Computed values

r2SCAN meta-GGA predicts that rock-salt NaBr [Fm$\bar{3}$m, #225] has a lattice parameter along the a axis of 5.932 Å, a calculated density of 3.274 g/cc, a mean nearest-neighbor separation of 2.966 Å, a d$_{min}$(Na–first shell) of 2.966 Å and a longest Na–X distance (X = first-shell neighbor) of 2.966 Å. In experiments on it, a = 5.94 Å (NaCl structure, x-ray diffraction) and the density is 3.21 g/cm³ (298 K).
r2SCAN meta-GGA gives Sn$_{4}$SiGe$_{3}$ [Pmm2, #25] a lattice parameter along the a axis of 4.291 Å, a b-axis length of 4.300 Å, a unit-cell edge length c of 12.28 Å, a calculated density of 5.284 g/cc and a mean nearest-neighbor separation of 2.608 Å.
r2SCAN meta-GGA gives Ti$_{4}$MoIr$_{3}$ [I4/mmm, #139] a lattice parameter along the a axis of 4.404 Å, a unit-cell edge length c of 12.32 Å, a calculated density of 12.02 g/cc and a mean nearest-neighbor separation of 2.678 Å.
r2SCAN meta-GGA gives La$_{2}$YScO$_{6}$ [P$\bar{6}$m2, #187] a lattice parameter along the a axis of 6.070 Å, a unit-cell edge length c of 6.169 Å, a calculated density of 4.283 g/cc and a mean nearest-neighbor separation of 2.264 Å.
r2SCAN meta-GGA gives ScInN$_{2}$ [I4$_{1}$/amd, #141] (biaxial ε$_{∥}$ = -0.75%, (001) plane) a lattice parameter along the a axis of 4.570 Å, a unit-cell edge length c of 9.196 Å, a calculated density of 6.495 g/cc, a mean nearest-neighbor separation of 2.253 Å, a d$_{min}$(Sc–first shell) of 2.242 Å and a longest Sc–X distance (X = first-shell neighbor) of 2.286 Å.
r2SCAN meta-GGA gives chalcopyrite CuInSe2 [I-42d] a lattice parameter along the a axis of 5.803 Å, a unit-cell edge length c of 11.67 Å, a calculated density of 5.683 g/cc, a mean nearest-neighbor separation of 2.472 Å, a d$_{min}$(In–first shell) of 2.621 Å and a longest In–X distance (X = first-shell neighbor) of 2.621 Å. In the lab, it shows a = 5.785, c = 11.57 Å (chalcopyrite, 298 K) and a density of 5.75 g/cm³.
r2SCAN meta-GGA predicts that NaInSnF$_{6}$ [P312, #149] has a lattice parameter along the a axis of 5.800 Å, a calculated density of 3.789 g/cc and a mean nearest-neighbor separation of 2.102 Å.
r2SCAN meta-GGA predicts that Ta$_{2}$TiMoSi$_{4}$ [Pmm2, #25] has a lattice parameter along the a axis of 3.003 Å, a b-axis length of 7.993 Å, a calculated density of 8.396 g/cc and a mean nearest-neighbor separation of 2.608 Å.
HSE06 hybrid DFT gives InGa$_{2}$AlAs$_{4}$ [Pmm2, #25] (biaxial ε$_{∥}$ = +0.8%, (001) plane) a lattice parameter along the a axis of 4.118 Å, a b-axis length of 4.122 Å, a unit-cell edge length c of 11.52 Å, a calculated density of 4.932 g/cc, a mean nearest-neighbor separation of 2.495 Å and a d$_{min}$(As–first shell) of 2.471 Å.
r2SCAN meta-GGA predicts that NbIrTiAl [F$\bar{4}$3m, #216] (remark: not the ground state) has a lattice parameter along the a axis of 6.319 Å, a calculated density of 9.477 g/cc and a mean nearest-neighbor separation of 2.736 Å.
r2SCAN meta-GGA predicts that ScAl$_{4}$N$_{5}$ [I$\bar{4}$m2, #119] has a lattice parameter along the a axis of 3.155 Å, a unit-cell edge length c of 22.45 Å, a calculated density of 3.314 g/cc and a mean nearest-neighbor separation of 1.922 Å.
r2SCAN meta-GGA predicts that Pb$_{4}$SnS$_{3}$TeSe [Imm2, #44] has a lattice parameter along the a axis of 4.300 Å and a b-axis length of 6.134 Å.
HSE06 hybrid DFT gives AlPbO$_{3}$ [P$\bar{3}$1m, #162] (uniaxial strain ε = -0.5% along [11$\bar{2}$0]) a lattice parameter along the a axis of 5.041 Å, a unit-cell edge length c of 6.685 Å, a calculated density of 6.390 g/cc, a mean nearest-neighbor separation of 1.928 Å, a d$_{min}$(Pb–first shell) of 2.063 Å and a longest Pb–X distance (X = first-shell neighbor) of 2.064 Å.
r2SCAN meta-GGA predicts that TiTaRu$_{2}$ [Cmcm, #63] has a lattice parameter along the a axis of 6.219 Å, a b-axis length of 8.815 Å, a unit-cell edge length c of 4.398 Å, a calculated density of 11.87 g/cc and a mean nearest-neighbor separation of 2.682 Å.
r2SCAN+rVV10 predicts that BN [Fmm2] (at 2 GPa) has a lattice parameter along the a axis of 2.501 Å, a b-axis length of 6.280 Å, a unit-cell edge length c of 4.320 Å, a calculated density of 2.430 g/cc, a mean nearest-neighbor separation of 1.441 Å and a d$_{min}$(N–first shell) of 1.441 Å. When BN (phase not stated) at ambient pressure is measured, the density is 2.27 g/cm³ (theoretical density).
r2SCAN meta-GGA predicts that PdPt$_{2}$Bi$_{2}$ [R$\bar{3}$m, #166] (biaxial ε$_{∥}$ = -1%, (0001) plane) has a lattice parameter along the a axis of 4.157 Å, a unit-cell edge length c of 21.24 Å, a calculated density of 14.33 g/cc, a mean nearest-neighbor separation of 2.752 Å, a d$_{min}$(Bi–first shell) of 2.724 Å and a longest Bi–X distance (X = first-shell neighbor) of 2.872 Å.
HSE06 hybrid DFT predicts that FrRbAg2Te2 [P-3m1] has a lattice parameter along the a axis of 4.849 Å, a unit-cell edge length c of 11.00 Å, a calculated density of 5.781 g/cc, a mean nearest-neighbor separation of 3.174 Å, a d$_{min}$(Rb–first shell) of 3.817 Å and a longest Rb–X distance (X = first-shell neighbor) of 3.822 Å.
r2SCAN meta-GGA predicts that tiemannite (HgSe) (uniaxial strain ε = -1% along [111]) has a lattice parameter along the a axis of 6.176 Å, a calculated density of 7.882 g/cc, a mean nearest-neighbor separation of 2.674 Å, a d$_{min}$(Hg–first shell) of 2.674 Å, a longest Hg–X distance (X = first-shell neighbor) of 2.675 Å and an average strain perpendicular to the loading direction of 0.321 %. As measured, unstrained HgSe (tiemannite, F-43m) has a density of 8.266 g/cm³. As measured, unstrained HgSe (zinc blende, F-43m) has a = 6.07 Å (300 K).
DFT (PBEsol) gives PbO$_{2}$ [Pnnm, #58] (at a pressure of 3 GPa) a lattice parameter along the a axis of 4.909 Å, a b-axis length of 4.960 Å, a unit-cell edge length c of 3.398 Å, a calculated density of 9.601 g/cc, a mean nearest-neighbor separation of 2.155 Å and a d$_{min}$(Pb–first shell) of 2.155 Å. In the lab, PbO2 (β, P42/mnm) at ambient pressure shows a density of 9.375 g/cm³ (single crystal).
r2SCAN meta-GGA predicts that Mg$_{2}$ZnN$_{2}$ [I4/mmm, #139] has a lattice parameter along the a axis of 3.128 Å, a unit-cell edge length c of 12.13 Å, a calculated density of 3.973 g/cc and a mean nearest-neighbor separation of 1.956 Å.
r2SCAN+D3(BJ) predicts that ZrTiTe$_{4}$ [P2/m, #10] (uniaxial strain ε = -1% along [001]) has a lattice parameter along the a axis of 6.619 Å, a b-axis length of 3.895 Å, a unit-cell edge length c of 6.670 Å, a calculated density of 6.272 g/cc, a mean nearest-neighbor separation of 2.801 Å and a d$_{min}$(Zr–first shell) of 2.862 Å. Experimentally, ZrTiTe4 (P2/m) has c = 6.55 Å (X-ray diffraction, on the paper's own axes).
r2SCAN meta-GGA predicts that AcZn$_{2}$VN$_{4}$ [I$\bar{4}$2m, #121] (uniaxial strain ε = -1% along [001]) has a lattice parameter along the a axis of 5.386 Å, a unit-cell edge length c of 7.275 Å, a calculated density of 7.314 g/cc, a mean nearest-neighbor separation of 1.981 Å, a d$_{min}$(Zn–first shell) of 2.090 Å and a longest Zn–X distance (X = first-shell neighbor) of 2.090 Å.
r2SCAN meta-GGA gives Sc$_{2}$S$_{2}$Te [Immm, #71] (biaxial ε$_{∥}$ = +4.5%, (100) plane) a lattice parameter along the a axis of 3.832 Å, a b-axis length of 5.321 Å, a unit-cell edge length c of 13.20 Å, a calculated density of 3.475 g/cc, a mean nearest-neighbor separation of 2.635 Å and a d$_{min}$(S–first shell) of 2.556 Å.
r2SCAN meta-GGA predicts that TaNiGa [I4mm] has a lattice parameter along the a axis of 2.857 Å, a unit-cell edge length c of 10.25 Å, a calculated density of 12.28 g/cc and a mean nearest-neighbor separation of 2.537 Å.
r2SCAN meta-GGA gives TiGaSi [Cmcm, #63] (biaxial ε$_{∥}$ = -1.2%, (001) plane) a lattice parameter along the a axis of 3.602 Å, a b-axis length of 13.43 Å, a unit-cell edge length c of 3.645 Å, a calculated density of 5.488 g/cc, a mean nearest-neighbor separation of 2.542 Å and a d$_{min}$(Ga–first shell) of 2.564 Å.
HSE06 hybrid DFT predicts that Sr$_{2}$SiS$_{4}$ [P2$_{1}$/m, #11] has a lattice parameter along the a axis of 6.616 Å, a b-axis length of 6.661 Å, a unit-cell edge length c of 8.258 Å, a calculated density of 3.183 g/cc, a mean nearest-neighbor separation of 2.367 Å and an angle β between the conventional lattice vectors a and c of 108.1 °. In experiments on Sr2SiS4 (P21/m), the density is 3.23 g/cm³ (monoclinic, X-ray density).
r2SCAN meta-GGA gives TaRh$_{2}$B$_{4}$ [Immm, #71] a lattice parameter along the a axis of 3.130 Å, a b-axis length of 3.276 Å, a unit-cell edge length c of 12.91 Å, a calculated density of 10.78 g/cc, a mean nearest-neighbor separation of 2.021 Å and a d$_{min}$(B–first shell) of 1.810 Å.
r2SCAN+D3(BJ) gives TaWMo$_{2}$S$_{8}$ [P3m1, #156] (biaxial ε$_{∥}$ = +1.5%, (0001) plane) a lattice parameter along the a axis of 3.256 Å, a unit-cell edge length c of 24.49 Å, a calculated density of 6.003 g/cc, a mean nearest-neighbor separation of 2.429 Å, a d$_{min}$(S–first shell) of 2.421 Å and a longest S–X distance (X = first-shell neighbor) of 2.450 Å.
HSE06 hybrid DFT predicts that Na₂CaHfTe₄ [P2/m, no. 10] has a lattice parameter along the a axis of 7.613 Å, a b-axis length of 4.302 Å, a unit-cell edge length c of 7.861 Å, a calculated density of 5.249 g/cc, a mean nearest-neighbor separation of 3.021 Å and an angle β between the conventional lattice vectors a and c of 107.8 °.
r2SCAN meta-GGA predicts that SrSe [R3m, #160] has a lattice parameter along the a axis of 4.352 Å, a unit-cell edge length c of 22.83 Å, a calculated density of 4.432 g/cc and a mean nearest-neighbor separation of 3.134 Å. Measurements on SrSe (phase not stated) find a density of 4.54 g/cm³ (cubic).
r2SCAN meta-GGA gives CsKRb$_{2}$Li$_{4}$Te$_{4}$ [I4mm, #107] a lattice parameter along the a axis of 7.010 Å, a unit-cell edge length c of 16.04 Å, a calculated density of 3.712 g/cc, a mean nearest-neighbor separation of 3.139 Å, a d$_{min}$(Cs–first shell) of 3.759 Å and a longest Cs–X distance (X = first-shell neighbor) of 3.786 Å.
r2SCAN meta-GGA gives VPt [P4/mmm, #123] a lattice parameter along the a axis of 2.685 Å, a unit-cell edge length c of 3.886 Å, a calculated density of 14.59 g/cc and a mean nearest-neighbor separation of 2.685 Å. Experimentally, VPt (P4/mmm) has a = 2.694, c = 3.88 Å (diffraction).